Simulation summary

PBEsol on HSE06 bands + spin-orbit coupling run on Mg1 O2 Zn1 (space group R3m, #160), (0001)-plane biaxial strain: +0.75% finished: mean mobility of electrons over crystal directions at 300 K = 206.9 cm2/V·s, electron mobility at 300 K averaged over directions in the strained plane = 208.8 cm2/V·s, mobility of electrons along the normal to the strained plane at T = 300 K = 203.0 cm2/V·s
PBEsol on HSE06 bands + spin-orbit coupling run on Al1 Ga1 N2 (space group P3m1, #156), (11-20)-plane biaxial strain: +1% finished: mean mobility of electrons over crystal directions at 300 K = 1131 cm2/V·s, electron mobility at 300 K averaged over directions in the strained plane = 1110 cm2/V·s, mobility of electrons along the normal to the strained plane at T = 300 K = 1172 cm2/V·s, orientation-averaged mobility of holes at 300 K = 73.62 cm2/V·s, mean in-plane hole mobility at 300 K (plane of strain) = 30.06 cm2/V·s, component of the hole mobility tensor normal to the strained plane at 300 K = 160.7 cm2/V·s; vs measured: Al0.5Ga0.5N (alloy, P63mc): electron mobility 74 cm²/(V s) (film, 4.4e+18 carriers per cm³, n-type, Si-In co-doped); Al0.5Ga0.5N (alloy, wurtzite, P63mc): hole mobility 2.7 cm²/(V s) (film, 2.2e+17 carriers per cm³, p-type, Mg-doped, on AlN/sapphire template)
PBEsol on HSE06 bands + spin-orbit coupling run on Al1 As2 B1 (space group P-4m2, #115), (001)-plane biaxial strain: +2% (remark: doubtful) finished: mean mobility of electrons over crystal directions at 300 K = 269.7 cm2/V·s, electron mobility at 300 K averaged over directions in the strained plane = 349.2 cm2/V·s, mobility of electrons along the normal to the strained plane at T = 300 K = 110.8 cm2/V·s, component of the hole mobility tensor normal to the strained plane at 300 K = 579.2 cm2/V·s
PBEsol on HSE06 bands + spin-orbit coupling run on zinc-blende ZnS (space group F-43m), +2% uniaxial strain along [110] finished: mean mobility of electrons over crystal directions at 300 K = 450.8 cm2/V·s, μe along the stress axis at 300 K = 468.4 cm2/V·s, mean electron mobility transverse to the applied stress at 300 K = 442.0 cm2/V·s, orientation-averaged mobility of holes at 300 K = 52.36 cm2/V·s, 300 K mobility of holes in the loading direction = 39.01 cm2/V·s, mean hole mobility transverse to the applied stress at 300 K = 59.03 cm2/V·s; vs measured: ZnS (cubic, -43m, F-43m): electron mobility 165 cm²/(V s) (300 K, undoped); unstrained ZnS (cubic, F-43m): hole mobility 0.001 m²/(V s) (298 K)
PBEsol on HSE06 bands + spin-orbit coupling run on Al1 In1 N2 (space group P3m1, #156) finished: mean mobility of electrons over crystal directions at 300 K = 904.9 cm2/V·s, electron mobility (⊥ c, 300 K) = 867.0 cm2/V·s, electron mobility along the c axis at 300 K = 980.8 cm2/V·s, orientation-averaged mobility of holes at 300 K = 34.67 cm2/V·s, hole mobility in the ab plane at 300 K = 44.32 cm2/V·s, μh,c (300 K) = 15.38 cm2/V·s
PBEsol on HSE06 bands + spin-orbit coupling run on zincblende ZnSe finished: mean mobility of electrons over crystal directions at 300 K = 797.0 cm2/V·s, μe along the stress axis at 300 K = 797.0 cm2/V·s, mean electron mobility transverse to the applied stress at 300 K = 797.0 cm2/V·s, orientation-averaged mobility of holes at 300 K = 77.33 cm2/V·s, 300 K mobility of holes in the loading direction = 77.33 cm2/V·s, mean hole mobility transverse to the applied stress at 300 K = 77.33 cm2/V·s; vs measured: electron mobility 530 cm²/(V s) (zincblende, 298 K), hole mobility 28 cm²/(V s) (300 K, undoped)
PBEsol on HSE06 bands + spin-orbit coupling run on w-BN (space group P6_3mc, #186) finished: mean mobility of electrons over crystal directions at 300 K = 2481 cm2/V·s, electron mobility (⊥ c, 300 K) = 2258 cm2/V·s, electron mobility along the c axis at 300 K = 2927 cm2/V·s, orientation-averaged mobility of holes at 300 K = 486.1 cm2/V·s, hole mobility in the ab plane at 300 K = 547.9 cm2/V·s, μh,c (300 K) = 362.4 cm2/V·s; vs measured: BN (F-43m): electron mobility 825 cm²/(V s) (295 K, Hall mobility, Hall effect); BN (cubic, F-43m): electron mobility 200 cm²/(V s) (300 K), hole mobility 500 cm²/(V s) (300 K)
PBEsol on HSE06 bands + spin-orbit coupling run on rutile SnO2 (space group P42/mnm), started as rutile finished: mean mobility of electrons over crystal directions at 300 K = 340.1 cm2/V·s, electron mobility (⊥ c, 300 K) = 291.2 cm2/V·s, electron mobility along the c axis at 300 K = 437.8 cm2/V·s; vs measured: electron mobility 260 cm²/(V s) (single crystal, undoped), electron mobility 240 cm²/(V s) (rutile, single crystal, 300 K, Hall mobility)